- BaAuSb (barium gold antimonide) in P63/mmc, no. 194: GGA-PBE mean atomic volume 31.8 A^3/atom; vs observed: volume = 30.26 Å³/atom (293 K, diffraction)
- Rh2SnSbP2 in P21: r²SCAN mean atomic volume 18.6 A^3/atom
- LaPtCuSn2 in P4/nmm: r²SCAN mean atomic volume 22.2 A^3/atom
- PbSiO4 in I41/amd, no. 141: r²SCAN mean atomic volume 11.6 A^3/atom
- K4Ti2(PO4)F9 in P21/c, no. 14: r²SCAN mean atomic volume 15.4 A^3/atom; vs observed: volume = 15.61 Å³/atom (298 K, diffraction)
- SmPdCd intermetallic in P-62m, no. 189: r²SCAN mean atomic volume 22.3 A^3/atom
- SrSbF5 in Pbcm, no. 57: r2SCAN+rVV10 mean atomic volume 15.1 A^3/atom; vs observed: volume = 15.55 Å³/atom (diffraction)
- ZrAlSb (zirconium aluminum antimonide) in P4/nmm, no. 129: r2SCAN+rVV10 mean atomic volume 21.9 A^3/atom
- Tl3SbTeS2 in P212121, no. 19: HSE06+D3 mean atomic volume 28.6 A^3/atom
- BiIO6 in R-3, no. 148: r2SCAN+rVV10 mean atomic volume 12.3 A^3/atom
- CuAl7As8 (copper aluminum arsenide) in F-43m, no. 216: r²SCAN mean atomic volume 22.6 A^3/atom
- 3R-NbSe2: optB86b-vdW mean atomic volume 21.9 A^3/atom; vs observed: volume = 21.62 Å³/atom (diffraction)
- Ca2Zn in I4/mmm: r²SCAN mean atomic volume 30.2 A^3/atom
- LiAlF4 (lithium aluminum fluoride) in P21/c, no. 14: r²SCAN mean atomic volume 9.7 A^3/atom
- Ru2VSb in Fm-3m: r²SCAN mean atomic volume 15.1 A^3/atom
- Pd2Pb2Ge (palladium lead germanide) in Pnnm, no. 58: r2SCAN+rVV10 mean atomic volume 21.0 A^3/atom